chalcopyrite CdGeAs2, at 2 GPa by HISS+SOC -> calculated E_g^dir 1.037 eV; vs lab value: CdGeAs2 (I-42d) at ambient pressure: band gap = 0.53 eV (0 K)
SnGe2Si5 in P-42m, no. 111 by PBEsol on HSE06 bands with spin–orbit coupling (remark: doubtful) -> isotropic average of the electron mobility at room temperature 3589 cm² V⁻¹ s⁻¹, electron mobility perpendicular to the c axis at room temperature 4199 cm² V⁻¹ s⁻¹, electron mobility along the c axis at room temperature 2369 cm² V⁻¹ s⁻¹, electron mobility μ_e in the loading direction at room temperature 2369 cm² V⁻¹ s⁻¹, electron mobility μ_e at room temperature averaged over directions normal to the stress axis 4199 cm² V⁻¹ s⁻¹
ScAlN2 in P3m1, no. 156, at 2.5 GPa by GGA-PBEsol -> calculated E_g^dir 3.267 eV
Ca2AgGa in Fm-3m, no. 225 by HSE -> elastic constant C44 33.86 GPa, isotropic Poisson ratio (VRH) 0.259, polycrystalline P-wave velocity 3.997 km s⁻¹, v_t (polycrystal) 2.278 km s⁻¹, Debye temperature from elastic wave velocities 256.1 K
Al3As2Sb in P3m1, no. 156 by LDA (remark: doubtful: it includes the strain energy of another functional's geometry) -> formation energy -0.33 eV per atom
NaSnCl3 in Cmc21, no. 36 by M08-HX -> calculated band gap 5.37 eV
cubic Laves phase ZrCo2 by rSCAN -> electronic density of states near the Fermi level (within about 0.2 eV) 1.213 states/eV per atom
ScInS3 in P21/m, no. 11, +0.75% uniaxial strain along [010] by HSE06+D3 -> calculated band gap 2.82 eV
Ba3SiO in Imma, no. 74 by r2SCAN+rVV10 -> formation energy -1.44 eV per atom
TaCoSi in F-43m by MS2 -> formation energy -0.52 eV per atom
Ga2Sb4N3As3 in Pmm2, no. 25, on the lattice of Ga2Al4N3As3 by HSE -> calculated band gap 0.00 eV
Mg2CuSi2 in P4/mbm, no. 127 by LDA -> electronic density of states near the Fermi level (within about 0.2 eV) 0.384 states/eV per atom
Ti2VSi3 in Amm2, at 4 GPa by HISS -> volume 13.3 A^3/atom
alpha-Ta2C in P-3m1, no. 164, -0.8% biaxial strain in the (11-20) plane by r²SCAN -> unit cell dimension a 3.096 Å, unit-cell parameter c 4.902 Å, density 15.16 g/cc, average nearest-neighbor distance ⟨d_NN⟩ 2.174 Å, minimum first-shell distance around C 2.174 Å, longest C bond length in the first coordination shell 2.188 Å; vs lab value: unstrained Ta2C (Mo2C type, P-3m1): density = 14.8 g/cm³ (pycnometer); unstrained Ta2C (hcp, P-3m1): a = 3.105, c = 4.944 Å
ZrCoBi in F-43m, +2% uniaxial strain along [110] by GGA-PBEsol -> strain energy E_s 3.827 meV/atom, σ_uniaxial (tensile > 0) 3.175 GPa
AlBP2 in Pmn21, no. 31, +1.6% uniaxial strain along [001] by M11 -> calculated E_g^dir 5.652 eV
KTaAs2 in I-42d by HSE -> min. optical phonon freq. at Γ (imag. as negative) 23.58 cm⁻¹
B3PAsSb in P3m1, no. 156, +1.6% uniaxial strain along [0001], other dimensions held by r²SCAN -> calculated E_g^dir 1.733 eV
TiNiCuAl in F-43m, no. 216 by vdW-DF-C09 -> electronic density of states near the Fermi level (within about 0.2 eV) 0.508 states/eV per atom, mean Fermi velocity ⟨v_F⟩ 3.153 10⁵ m/s, Voigt–Reuss–Hill shear modulus 70.58 GPa, Hill-averaged Young's modulus 186.6 GPa, elastic constant C11 216.8 GPa, elastic constant C12 153.2 GPa
LuCuOTe in P4/nmm, no. 129 by GGA-PBEsol -> min. optical phonon freq. at Γ (imag. as negative) 51.64 cm⁻¹
BaRu2P2 in I4/mmm, no. 139 by GGA-PBEsol -> min. optical phonon freq. at Γ (imag. as negative) 81.38 cm⁻¹
KBaSb in P63/mmc, no. 194 by PET-OMat-S (machine-learned potential) -> min. optical phonon freq. at Γ (imag. as negative) -31.57 cm⁻¹
MgBi4O8 in P-1, no. 2, +2% biaxial strain in the (001) plane by HSE -> min. optical phonon freq. at Γ (imag. as negative) 30.87 cm⁻¹
NbVC in I-42d, no. 122 by GGA-PBEsol -> electronic density of states near the Fermi level (within about 0.4 eV) 0.669 states/eV per atom
Sr3SSe2 in P-3m1, no. 164, at 1 GPa by HSE -> calculated band gap 3.11 eV
Sr2PdH4 in I4/mmm by PET-MAD-S 1.6 (machine-learned potential) -> Voigt–Reuss–Hill shear modulus 21.31 GPa, Hill-averaged Young's modulus 53.83 GPa, elastic constant C11 84.88 GPa, elastic constant C12 10.79 GPa, elastic constant C13 19.01 GPa, elastic constant C33 73.33 GPa
SrRu2GeAs in I4mm, +3% biaxial strain in the (001) plane by HSE -> min. optical phonon freq. at Γ (imag. as negative) 109.3 cm⁻¹
SiGe7 in P-4m2, at 2 GPa by DD-RSH-CAM -> calculated E_g^dir 0.957 eV
BiSeBr in R3m, no. 160 by rev-vdW-DF2 -> min. optical phonon freq. at Γ (imag. as negative) 74.49 cm⁻¹, mean phonon thermal conductivity κ_ph at a temperature of 300 K 2.788 W/m-K, lattice thermal conductivity perpendicular to the c axis at room temperature 3.727 W/m-K, c-axis κ_lat at room temperature 0.912 W/m-K, orientation-averaged phonon thermal conductivity at room temperature for isotopically pure material 2.806 W/m-K
GaN in P42/mnm by vdW-DF3-opt2 -> volume 12.1 A^3/atom; vs lab value: GaN (P63mc): volume = 11.52 Å³/atom (diffraction)
W3MoS5Se3 in P3m1 by HSE06+D3(BJ) -> formation energy -0.88 eV per atom
AgTlInAlF6 in F-43m by PET-MAD-S 1.6 (machine-learned potential) -> volume 15.2 A^3/atom